{"compound": "type-a potassium copper fluoride", "experiment": "ordered moment 0.54 μB (tetragonal D4h^18, for Cu, 4.2 K)", "method": "vdW-DF-cx", "spin moment of Cu [μB]": 0.00}
{"compound": "monoclinic CuF2", "space_group": "P21/c", "experiment": "ordered moment 0.75 μB (monoclinic distorted rutile, for Cu, neutron powder diffraction)", "method": "MS2", "spin moment of Cu [μB]": 0.76}
{"compound": "CuV2S4", "space_group": "Fd-3m", "method": "revTPSS", "spin moment of Cu [μB]": 0.00, "spin moment of V [μB]": 1.22}